First-principles data

* RbZr4Cl5 [P2/c]: r2SCAN+rVV10 volume per atom 25 Å³/atom
* Sc7HfAg4Ga4 [P-43m], (100) surface: r2SCAN surface energy per unit area 1.7 J/m^2
* V4Os [R-3m]: r2SCAN crystallographic density D_x 9.88 g/cm^3, decomposition energy ΔE_d (compound minus competing phases) -15 meV per atom, cohesive energy of the solid 5.72 eV atom⁻¹, Fermi-level density of states 0.61 per eV per atom
* AgGaS2 [Pna2_1]: HSE06+D3 net magnetic moment μ 0.0 μB per atom
* CsInHfBr6 [F-43m]: r2SCAN+rVV10 net magnetic moment μ 0.0 μB per atom
* KFe5Si2O12 [C2]: r2SCAN+U calculated E_g 2.1 eV
* Li18BeZn5P3 [P31m], (10-11) surface: PBEsol surface energy per unit area 0.8 J/m^2
* PbThO4 [P2_1/c]: r2SCAN+rVV10 volume per atom 14 Å³/atom
* Nb16InPbSi6C8 [P-6m2]: r2SCAN formation energy -0.5 eV atom⁻¹
* Ba8Ti3Ta4O24 [P-3m1]: HSE06 calculated minimum direct band gap 3.43 eV, calculated band gap including spin-orbit coupling 3.42 eV
* Cu2Nb3O10 [P2_1/c], V_O⁰ center, O-rich conditions: r2SCAN defect formation energy 0.4 eV
* Mg3CdTe4 [I-42m]: HSE06 calculated minimum direct band gap 2.85 eV; vs expt.: Mg3CdTe4 (alloy, F-43m): band gap = 2.8 eV (film)